Simulation summary

trigonal Cd$_4$Hg$_2$SSe$_5$ (P3m1, #156) (biaxially strained by +1.6% in the (11-20) plane) was studied in HSE06+D3(BJ) (remark: doubtful: the step to a band edge, which was taken from another method's bands, may not hold here), where its calculated band gap equals 0.5 eV. Within PET-OMAD-S (machine-learned potential), alpha′-Ag$_3$In (Pm-3m, #221) (biaxially strained by -0.8% in the (111) plane) is found to have a volume of 18 Å³/atom. In experiments on unstrained Ag3In (Pm-3m), the volume is 17.79 Å³/atom (diffraction). tetragonal Pb$_2$HfTiO$_6$ (I4mm, #107) (at 7.5 GPa) was studied in rev-vdW-DF2 (remark: doubtful), where its mean electron effective mass equals 0.79 m_e. Within DFT (r2SCAN), orthorhombic Al$_2$TeS (Fmmm, #69) (at 2 GPa) is found to have a volume of 24 Å³/atom. rhombohedral In$_2$GaAlO$_6$ (R3, #146) was studied in revTPSS, where its mean electron effective mass equals 0.22 m_e. A sheet of SnSSe was studied in DFT-PBEsol (remark: doubtful), where its electron affinity equals 5.8 eV. trigonal In$_3$GaSe$_4$ (P3m1, #156) was studied in DFT (LDA) (remark: doubtful: it includes the strain energy of another functional's geometry), where its formation energy equals -0.5 eV/atom. Within HSE06@PBE, B1 common salt is found to have a calculated band gap of 6.3 eV. Experimentally, it has a band gap of 8.77 eV (direct).